compound & experiment & functional & average volume per atom [Å³/atom] \\
\hline
α-Bi & volume = 35.39 Å³/atom (diffraction) & BEEF-vdW & 39 \\